Calculated properties

Na2Be2AsP (space group Pmma) by HSEsol -> mean atomic volume 16 Å³ per atom
TlCuCoS2 (space group #9) by r²SCAN -> mean atomic volume 21 Å³ per atom
OsIrB2 (space group #187) by r²SCAN -> mean atomic volume 10 Å³ per atom
CoS2O7 (space group C2) by r²SCAN+U -> mean atomic volume 12 Å³ per atom
LiCoSbO4 (space group #12) by r²SCAN -> mean atomic volume 10 Å³ per atom
RbPt3B2 (space group #191) by GGA-PBE -> mean atomic volume 15 Å³ per atom
VPN3 (space group #15) by r²SCAN -> mean atomic volume 10 Å³ per atom
Ce2RhIn8 (space group #123) by r²SCAN -> mean atomic volume 24 Å³ per atom [measured: volume 24.25 Å³/atom (298 K, diffraction)]
K3CoF6 (space group #14) by r²SCAN -> mean atomic volume 16 Å³ per atom
GdIr3 (space group #221) by r²SCAN -> mean atomic volume 17 Å³ per atom
LiHfI4 (space group P-1) by r²SCAN+rVV10 -> mean atomic volume 33 Å³ per atom
BaAuP (space group #194) by HSE -> mean atomic volume 26 Å³ per atom
AlP (space group #223) by r²SCAN -> mean atomic volume 25 Å³ per atom
Rb2Ag3InTe4 (space group #132) by r²SCAN+rVV10 -> mean atomic volume 31 Å³ per atom
LiSnF3 (space group #160) by HSE06+D3 -> mean atomic volume 13 Å³ per atom
Sr2LuVO6 (space group #36) by r²SCAN -> mean atomic volume 15 Å³ per atom
BiCmCl6 (space group P-3) by r²SCAN+D4 -> mean atomic volume 25 Å³ per atom
dehydrated dioptase (CuSiO3) by r²SCAN -> mean atomic volume 16 Å³ per atom [measured: volume 15.50 Å³/atom (diffraction)]
Cs3KO (space group #194) by r²SCAN -> mean atomic volume 68 Å³ per atom
NaNi2As2 (space group #139) by r²SCAN+rVV10 -> mean atomic volume 16 Å³ per atom
RbPO3 (space group #62) by HSE -> mean atomic volume 18 Å³ per atom [measured: RbPO3 (P21/c): volume 16.50 Å³/atom (diffraction)]
Ca3La2Ge3 (space group #193) by r²SCAN -> mean atomic volume 30 Å³ per atom
Pb3Te2Se (space group Imm2) by r²SCAN+rVV10 -> mean atomic volume 33 Å³ per atom
TbNi2Sb2 (space group P4/nmm) by r²SCAN -> mean atomic volume 19 Å³ per atom